Calculated properties

In4S5Se (C2) by LDA (remark: without LO-TO splitting) → highest-frequency Γ mode without LO–TO splitting 337 cm^-1
CdIn (P-6m2) by PBE → DOS(EF) 0.484 states/eV per atom, average band velocity magnitude at EF 12.27 10⁵ m/s, structural energy difference relative to the Cmmm form 14.12 meV per atom
HfZrTiN3 (P3m1), -0.8% biaxial strain in the (0001) plane by LDA → V/N 10.6 Å³/atom
RuCoNiSi6 (P3m1), +1% uniaxial strain along [11-20] by PBE → strain averaged over the two transverse directions -0.333 %
fluorite MgF2 (Fm-3m) by BLYP → V/N 10.7 Å³/atom; vs experiment: MgF2 (P42/mnm): volume 10.73 Å³/atom (diffraction)
GeP, sheet, +0.5% biaxial strain in its plane by GLLB-SC → computed Eg 2.59 eV
Ca2TiRuO6 (P4/mmm) by PBEsol → DOS within ~0.2 eV of EF 0.338 states/eV per atom
ScCrGe2 (Cmcm) by PET-OMat-S (machine-learned potential) → formation energy -0.16 eV/atom
NbMoS3Se, two-dimensional crystal by LDA → DOS within ~0.2 eV of EF 0.474 states/eV per atom
PdFe2 (C2/c) by MACE-MPA-0 (machine-learned potential) → bulk elastic modulus 146 GPa
Nb4W3Mo (Pm), -4.5% biaxial strain in the (001) plane, other dimensions held by PET-MAD-S 1.6 (machine-learned potential) → total energy per atom referenced to zero strain 86.99 meV per atom, direction-averaged in-plane stress σip (positive for tension) -20.48 GPa
PtFe2 (P-3m1) by r2SCAN → total magnetic moment per atom 2.09 μB per atom
AlGe2TaO6 (Fm-3m), at 7.5 GPa by LDA → CBM effective mass 0.27 m_e
YNi2Si2 (I4/mmm) by PET-MAD-S 1.6 (machine-learned potential) → elastic constant C44 96.60 GPa, Voigt-Reuss-Hill Poisson ratio ν_VRH 0.269, polycrystalline P-wave velocity 6.251 km/s, transverse wave speed cT in a polycrystalline solid 3.516 km/s, elastic-constant Debye temperature TD 474.6 K
GaAl2B2N5 (Cm), -1% uniaxial strain along [001] by PBEsol → a-axis length 14.99 Å, unit-cell edge length b 2.882 Å, lattice parameter c 4.142 Å, D_calc 4.157 g/cc, mean nearest-neighbor separation 1.685 Å, shortest N nearest-neighbour distance 1.563 Å
SrPbPI (Pmm2) by HSE06@PBE → computed Eg 0.61 eV